GGA-PBEsol gives InGaAlN3 (space group Cm, no. 8) a volume of 12.3 Å³ per atom.
HSE gives K2RbSc3Te6 (space group Cm, no. 8) a calculated band gap of 1.68 eV.
DFT-LDA gives HfO2 (space group Pa-3, no. 205) (remark: doubtful: it includes the strain energy of another functional's geometry) a formation energy of -3.83 eV per atom. As measured, HfO2 (monoclinic, P21/c) has a formation enthalpy of -1145 kJ/mol.
revTPSS gives BaScGa (space group P4/nmm, no. 129) a formation energy of -0.39 eV per atom.
HISS gives ZrHf2C2 (space group Immm, no. 71) a calculated band gap of 0.00 eV.
r²SCAN gives chalcopyrite CuInS2 (space group I-42d) (+3% biaxial strain in the (001) plane) (remark: without LO-TO splitting) a highest zone-center phonon frequency of 306 cm⁻¹. Experiment gives unstrained CuInS2 (I-42d) a highest zone-centre phonon of 328 cm⁻¹ (infrared spectroscopy).
r²SCAN predicts that Ta5Pd (space group Cmmm) has a lattice constant a of 4.660 Å, a lattice constant b of 13.50 Å, a lattice constant c of 3.316 Å, a density of 16.09 g/cm³, a mean distance to the nearest neighbour of 2.789 Å and a mean distance from Pd to its 14 nearest neighbours of 3.012 Å.
SevenNet-l3i5 (machine-learned potential) gives rhombohedral Sb (space group R-3m) (-1% biaxial strain in the (11-20) plane) a lowest optical phonon at the zone centre (negative if imaginary) of 93.05 cm⁻¹.
r²SCAN gives Na2PbGeSe4 (space group Cm, no. 8) (+1.5% biaxial strain parallel to (010)) a volume of 25.7 Å³ per atom.
r²SCAN+SOC predicts that W3V (space group Fm-3m, no. 225) has a density of states within about 0.2 eV of the Fermi level of 0.383 states/eV per atom and a mean Fermi velocity of 7.033 10⁵ m/s.
HSE gives beta-cristobalite SiO2 (space group I-42d, no. 122) a calculated band gap of 7.71 eV. Experiment gives SiO2 (phase not stated) a band gap of 9.0 eV (indirect).
GGA-PBEsol predicts that Ca2MgS3 (space group P-3m1, no. 164) has a mean electron effective mass of 0.43 electron masses.
rVV10 predicts that Tl3TeCl (space group C2/m, no. 12) has a lowest optical phonon at the zone centre (negative if imaginary) of 14.59 cm⁻¹.
PBEsol+DMFT gives CaPdPtGa2 (space group I-4m2) a largest lasting moment of a d shell in the paramagnet of 0.025 μB, a largest instantaneous moment of a d shell of 0.708 μB and a mass enhancement of the quasiparticles of 1.006.
PET-OMat-S (machine-learned potential) predicts that MnFe7N2 (space group I4/mmm, no. 139) (remark: not the ground state) has a volume of 10.7 Å³ per atom.
OFR2 predicts that MoPt2Ag (space group P4/mmm, no. 123) has a density of states within about 0.2 eV of the Fermi level of 0.551 states/eV per atom and a mean Fermi velocity of 5.236 10⁵ m/s.